Computed values

* Hf2Zr4CB5 (P3m1), -1% uniaxial strain along [0001]: PET-OMat-S (machine-learned potential) V/N 14.2 Å3/atom
* In2O3 (indium oxide) (P-3m1): r²SCAN V/N 12.4 Å3/atom; vs measured: In2O3 (R-3c): volume 12.61 Å³/atom (diffraction)
* anatase HfO2, +2.4% shear strain between [110] and [001]: PBEsol (remark: without LO-TO splitting) highest Γ-point phonon frequency 658 1/cm; vs measured: unstrained HfO2 (monoclinic, P21/c): highest zone-centre phonon 774 cm⁻¹ (highest Raman-active mode, Raman spectroscopy)
* Sc3GaAlN5 (scandium gallium aluminum nitride) (I4mm): PBEsol (remark: without LO-TO splitting) highest Γ-point phonon frequency 754 1/cm
* La2ScAlO6 (lanthanum scandium aluminum oxide) (R-3): PBEsol lattice parameter a 5.556 Å, cell parameter along the c axis 13.36 Å, density 6.218 g/cm³, nearest-neighbor distance averaged over all atoms 2.024 Å, minimum first-shell distance around O 1.911 Å, distance from oxygen to the furthest atom in its first coordination sphere 2.068 Å
* TaNb4P5 (R-3m): PBEsol calculated electronic band gap 0.00 eV
* Ruddlesden-Popper Sr2ZrO4 (I4/mmm), +2.4% biaxial strain in the (001) plane: PET-MAD-S 1.6 (machine-learned potential) V/N 16.0 Å3/atom
* K2AgGaH6 (Fm-3m), at 3 GPa: PBE density of states within about 0.2 eV of the Fermi energy 0.098 states/eV per atom
* BaSrLaRuO6 (R3): WC magnetic moment 0.30 μ_B/atom
* YNiCu (Imma): PBE density of states within about 0.2 eV of the Fermi energy 0.698 states/eV per atom
* TaWSe2S2, sheet: r2SCAN+rVV10 (remark: doubtful) E_vac − EF 5.67 eV
* ordered SnS1.75Se0.25 (Pm): PBE+D3(BJ) (remark: doubtful) average electron effective mass 0.53 m₀
* 1T-PtSe2 (P-3m1), -3% biaxial strain in the (0001) plane, other dimensions held: PBE+D3(BJ) lowest optical phonon frequency at Γ (imaginary shown as negative) 167.3 1/cm
* LaScSi2O7 (C2), at 8 GPa: PBEsol V/N 11.9 Å3/atom
* In2PN (P3m1), at 3 GPa: PET-OMAD-S+D3(BJ) (machine-learned potential) V/N 19.1 Å3/atom
* CoIrTi2CuAl5 (Pm): SevenNet-0 (machine-learned potential) (remark: without LO-TO splitting) highest Γ-point phonon frequency 368 1/cm